Computed values

- Al₅P₃Sb₂ (space group Imm2, #44): AM05 calculated widest gap near the Fermi level 0.728 eV, calculated gap between filled and empty levels 0.728 eV
- BaBi₂F₁₂ (space group P1̄, #2), 2D sheet, thickness of 2 layers: r2SCAN+D4 ionization energy 11.1 eV
- Pb2MoO5 (space group I4mm): HSE06+BSE binding energy of the lowest direct exciton 0.995 eV, energy of the lowest bright exciton 2.403 eV, onset of strong absorption (10 per μm) 2.255 eV
- CaAuAl (space group Pnma): DFT-r2SCAN lattice constant a 7.294 Å, lattice constant b 4.502 Å, lattice constant c 7.764 Å; vs experiment: a = 7.282, b = 4.503, c = 7.789 Å (X-ray diffraction, on the paper's own axes)
- SrNb₂V₂O₁₁ (space group Cm, #8), Sn dopant on a vanadium site (site 1 of 2), substitution level 1/4: r2SCAN+rVV10 calculated gap between filled and empty levels 0.597 eV
- rock salt PbTe, neutral missing Pb atom, 32-atom host supercell: DFT-r2SCAN mean outward shift of the defect site's first shell of neighbours 0.015 Å, largest shift of a host atom 0.041 Å
- YScIr (space group P31m, #157), La dopant on an Y site, substitution level 1/9: DFT-PBEsol density of states within about 0.4 eV of the Fermi level 1.000 states/eV per atom
- Sr₅AgZn₄ (space group P4/mmm, #123), (101) surface, 14.9 Å thick film: optPBE-vdW work function 3.2 eV
- TaWSe₄ (space group P6̄m2, #187), neutral interstitial Se, 24-atom host supercell: r2SCAN+rVV10 (remark: doubtful: the cells may differ in a second way, such as a distortion that only some of them made, so their differences needn't come from the stated change) largest shift of a host atom 1.091 Å
- RbGeH₃ (space group P2₁/m, #11): DFT-r2SCAN volume 19 Å³ per atom
- FeCoTe₄ (space group P2/m, #10), 2D sheet, 1 ML: DFT-HSE06 (remark: doubtful: it includes the strain energy of another functional's geometry) formation energy -0.1 eV per atom
- Sc₂Te₃ (space group Fddd, #70), (100) surface, 8.1 Å thick film: DFT-r2SCAN ionization energy 5.2 eV